DFT results

1. BaGeF in R-3m: SevenNet-l3i5 (machine-learned potential) bulk modulus 46 GPa
2. K2InLiTeSe in I2_12_12_1, using the K2NaLiTeSe cell parameters: GGA-PBEsol lowest optical phonon at the zone centre (negative if imaginary) -91.58 cm⁻¹
3. orthorhombic GeS in Pnma: rVV10 theoretical band gap 1.3 eV; vs experimental value: band gap 1.7 eV (approximate value)
4. ordered CuGaSe1.5S0.5 in C2, at a pressure of 3 GPa: r²SCAN (remark: without LO-TO splitting) highest zone-center phonon frequency 348 cm-1
5. rhombohedral perovskite BiAlO3, +2.25% [1-100]/[11-20] shear strain: r²SCAN mean distance to the nearest neighbour 1.953 Å, shortest distance from O to its first shell of neighbours 1.865 Å, longest distance from O to its first shell of neighbours 2.001 Å
6. RbZn2BO3Cl2 in R32: LMBJ theoretical band gap 6.6 eV; vs experimental value: optical gap 6.25 eV (UV absorption edge)
7. Ba2CN2BrI in Cm: r²SCAN volume 29 Å³/atom
8. Ti8Fe2ZnCd in I4/mmm, -0.75% uniaxial strain along [001]: vdW-DF-cx density of states within about 0.4 eV of the Fermi level 0.832 states/eV per atom